First-principles data

formula; space group; system; method; result; experimental value
oxyvanite (trivanadium pentoxide); -; -; r2SCAN+U; ΔEf -2.5 eV atom⁻¹; V3O5 (P2/c): formation enthalpy -2.5 eV/atom (298 K)
monoclinic TlFeSe₂; C2/m; -; DFT-PBE; volume per atom 27 Å^3/atom; volume 25.75 Å³/atom (diffraction)
tetragonal NaLiCl₂; P-4m2; -; r2SCAN0; volume per atom 24 Å^3/atom; -
monoclinic KPtF₅; C2/m; nonmagnetic calculation; DFT-r2SCAN; "density 4.93 g cm⁻³; cohesive energy per atom 3.58 eV atom⁻¹"; -